DFT results

[RPBE] Th3P4-type N4Zr3: theoretical band gap = 0.7 eV [measured: band gap = 1.6 eV (cubic Th3P4 type, direct; spectroscopy combined with theory, soft X-ray spectroscopy)]
[LC-ωPBE] rock-salt CaTe (Fm-3m), on the r2SCAN+rVV10 structure: theoretical band gap = 6.6 eV [measured: optical gap = 4.1 eV]
[PBE0] akimotoite (MgO3Si): theoretical band gap = 8.9 eV [measured: MgO3Si (enstatite, Pbca): band gap = 8.8 eV (300 K, normal-incidence specular reflectance)]
[HSE] Bi2O2Se (I4/mmm): theoretical band gap = 1.1 eV
[r2SCAN0] cubic diamond (C), r2SCAN-optimized structure: theoretical band gap = 6.2 eV [measured: band gap = 5.4 eV (diamond, 298 K)]
[LAK] BiKSe2 (R-3m): theoretical band gap = 1.7 eV [measured: optical gap = 1.09 eV (at room temperature, by diffuse reflectance, on a powder)]
[RPBE] Sr2CuO2Br2 (I4/mmm) (remark: it relaxed far from the starting structure): theoretical band gap = 0.0 eV